DFT results

According to DFT (LDA), MnP-type NiSi (space group Pnma) (+2.25% shear strain between [001] and [010]) has a DOS within ~0.2 eV of E<sub>F</sub> of 0.281 states/eV per atom.
At the optB86b-vdW level, LaCoSn<sub>6</sub> (space group P4/mmm, tetragonal) shows a DOS within ~0.2 eV of E<sub>F</sub> of 0.794 states/eV per atom.
According to DFT-PBEsol, Ni2AuTe6 (space group P-31m, No. 162) has a bulk modulus B of 67 GPa.
According to DFT-HSE06, In<sub>2</sub>Ga<sub>3</sub>Al<sub>3</sub>As<sub>8</sub> (space group P3m1, trigonal) has a calculated band gap E<sub>g</sub> of 1.17 eV.
At the N12-SX level, copper germanium selenide (Cu<sub>2</sub>GeSe<sub>3</sub>) (space group Cmc2<sub>1</sub>, orthorhombic) (-1% (010) biaxial strain) shows a calculated minimum vertical band gap of 0.936 eV. In experiments on unstrained Cu2GeSe3 (Imm2), the band gap is 0.78 eV (direct).
According to MACE-MPA-0 (machine-learned potential), NaCl-type mercury sulfide has a volume per atom of 21.9 Å3/atom. Measurements on HgS (F-43m) find a volume of 25.05 Å³/atom (diffraction).
According to WC, NaBaCdSb (space group P4/nmm, tetragonal) has a DOS within ~0.4 eV of E<sub>F</sub> of 0.451 states/eV per atom.
According to DFT-r2SCAN, TlVBr<sub>6</sub> (space group F-43m, cubic) has a volume per atom of 33.2 Å3/atom.
According to DFT-r2SCAN, Mg<sub>2</sub>Pb<sub>3</sub>S<sub>3</sub>Se<sub>2</sub> (space group Imm2, orthorhombic) ((001) plane strained biaxially by +2%, remaining dimensions unchanged) has a hole conductivity effective mass (directional harmonic mean) of 0.285 m₀, a strain energy of 7.651 meV atom⁻¹ and an avg. in-plane stress (+ = tension) of 2.459 GPa.
According to DFT-PBEsol, AgZn4As3 (space group R-3m) has a volume per atom of 18.7 Å3/atom.
At the r2SCAN+D3(BJ) level, Hf2Sn3Te10 (space group P-3m1) shows a DOS within ~0.4 eV of E<sub>F</sub> of 0.290 states/eV per atom.
At the DFT-HSE06 level, CaAg<sub>2</sub>Si<sub>2</sub> (space group I4/mmm, tetragonal) shows a volume per atom of 19.2 Å3/atom.